r²SCAN+D3(BJ) gives SO3 (P21/c) (+3% shear strain between [001] and [010]) a lowest q = 0 optical phonon frequency ν_opt (minus sign if imaginary) of 46.73 cm⁻¹.
DFT-PBEsol predicts that Li2SrCaSb2 (P-3m1) (remark: doubtful) has a ⟨ε∞⟩ of 10.93 and a long-wavelength refractive index n∞ averaged over polarisation directions of 3.305.
TASK predicts that Cd8SeTe7 (P-4m2) has a directionally averaged hole effective mass (harmonic mean) of 0.273 m_e.
DFT-r2SCAN gives trigonal NaYSe₂ (P3̄m1) a mean atomic volume of 26 Å3/atom.
PET-OMAD-S (machine-learned potential) predicts that rhombohedral InGa₅BP₇ (R3m) (keeping the InGa₅BAs₇ lattice) (remark: without LO-TO splitting) has a highest-frequency Γ mode without LO–TO splitting of 646 cm⁻¹.
DFT (LDA) predicts that rhombohedral SnZrCl₆ (R3̄) has a bulk modulus B of 27 GPa.
DFT-r2SCAN predicts that Pb2ZnSnTe4 (P4mm) has a mass per unit volume of 7.235 g/cm3, a mean nearest-neighbour distance of 2.969 Å, a unit-cell parameter a of 4.510 Å, a cell length c of 12.51 Å and a ⟨dNN⟩ (Zn site, 6-fold coordination) of 3.067 Å.
DFT-PBEsol gives rhombohedral BiAlO3 (R3c) (+0.8% biaxial strain in the (11-20) plane) a calculated Eg of 2.8 eV.
DFT (LDA) predicts that CaSnS3 (R-3c) has a calculated smallest direct gap of 0.413 eV. Experimentally, CaSnS3 (orthorhombic, Pnma) has a band gap of 1.72 eV (film).
DFT-r2SCAN gives orthorhombic VCrPt₄ (Pmmm) (remark: doubtful) a ΔEf of -0.4 eV atom⁻¹.
DFT-r2SCAN gives cubic TiRu₂In (Fm3̄m) a λep of 0.564 and an electronic mean free path at T = 300 K of 3.416 nm.
r²SCAN+rVV10 predicts that orthorhombic Y₂Mn₃RuSi₄ (C222) has a calculated Eg of 0.0 eV.
DFT-r2SCAN gives CaHOF (R3m) a static εr of 5.
r²SCAN+D4 predicts that orthorhombic Zn₄S₃Se (Pmm2) has a calculated Eg of 2.4 eV.
HSE12s predicts that trigonal In₅AlN₃P₃ (P3m1) has a mean atomic volume of 19 Å3/atom.
vdW-DF-cx predicts that monoclinic TlCl₂Br (Cm) has a mean atomic volume of 30 Å3/atom.
DD-r²SCANH+SOC gives Ti4Pt4In2BiSb (I-4) (+3% uniaxial strain along [110]) a calculated Eg of 1.0 eV.
DFT-r2SCAN gives cubic MgScRh₄ (F4̄3m) a mass per unit volume of 8.333 g/cm3, a mean nearest-neighbour distance of 2.713 Å, a unit-cell parameter a of 7.264 Å and a ⟨dNN⟩ (Sc site, 16-fold coordination) of 3.045 Å.
rVV10 predicts that LaPtI (P-3m1) (+1.5% biaxial strain in the (0001) plane) has an energy relative to the unstrained structure of 2.701 meV per atom and a mean in-plane stress (negative in compression) of 0.858 GPa.
DFT-PBEsol predicts that cubic Mg₂Si (Fm3̄m) ((001) biaxial strain, ε = +2%) has a calculated Eg of 0.0 eV. As measured, unstrained Mg2Si (antifluorite, Fm-3m) has a band gap of 0.77 eV (0 K, indirect).
r²SCAN+D3(BJ)-ATM gives hexagonal TaGe (P6̄m2) an electronic DOS in a window of about ±0.2 eV centered on the Fermi energy of 0.403 states/eV per atom, an average electron speed at the Fermi level of 6.713 10⁵ m/s, a Drude plasma energy ħω_p averaged over directions of 5.799 eV, an ab-plane unscreened plasma frequency of 5.775 eV, a bare c-axis plasma frequency ωp,c of 5.847 eV and an orientationally averaged ρλ figure of merit of 12.08 10⁻¹⁶ Ω m².
DFT-r2SCAN predicts that monoclinic Ti₄Co₇Ni (P2/m) (external pressure of 20 GPa) has a mean atomic volume of 11 Å3/atom.
DFT-PBEsol predicts that cubic ScIr₂In (Fm3̄m) (keeping the ScNi₂In lattice) has a ρ(300 K) of 7 μΩ-cm.
PBEsol+DMFT gives CrRh2Sn (I4/mmm) (-1% uniaxial strain along [110]) a calculated Eg of 0.0 eV.
rev-vdW-DF2 gives rhombohedral GeBiSe₃ (R3̄) a lowest q = 0 optical phonon frequency ν_opt (minus sign if imaginary) of 31.54 cm⁻¹.
DFT-r2SCAN gives tetragonal YIrSi₃ (I4mm) (remark: without LO-TO splitting) a highest-frequency Γ mode without LO–TO splitting of 425 cm⁻¹.
RS-DDH predicts that open-framework Si (Si24) (Cmcm) has a calculated smallest direct gap of 1.015 eV. In experiments on it, the smallest direct gap is 1.39 eV (powder, optical absorption edge).
r²SCAN+rVV10 predicts that hexagonal SrPd₂Al₃ (P6/mmm) has a mean atomic volume of 19 Å3/atom.
DFT-r2SCAN predicts that rhombohedral In₄Ga₃N₃As₄ (R3m) has a lowest q = 0 optical phonon frequency ν_opt (minus sign if imaginary) of 29.32 cm⁻¹.
r²SCAN+rVV10 gives orthorhombic Ba₃Mn₂O₅ (Immm) (remark: not the ground state) a magnetic moment of 0.7 μ_B/atom.
DFT-PBEsol predicts that monoclinic BeCdSn₂SbAs₃ (Cm) ((001) biaxial strain, ε = -2.4%) has a lowest q = 0 optical phonon frequency ν_opt (minus sign if imaginary) of 47.48 cm⁻¹.
DFT-PBEsol predicts that rock-salt ZnO (Fm3̄m) (uniaxially strained by -0.5% along [111]) has an energy relative to the unstrained structure of 0.176 meV per atom and a uniaxial stress (tension positive) of -1.072 GPa.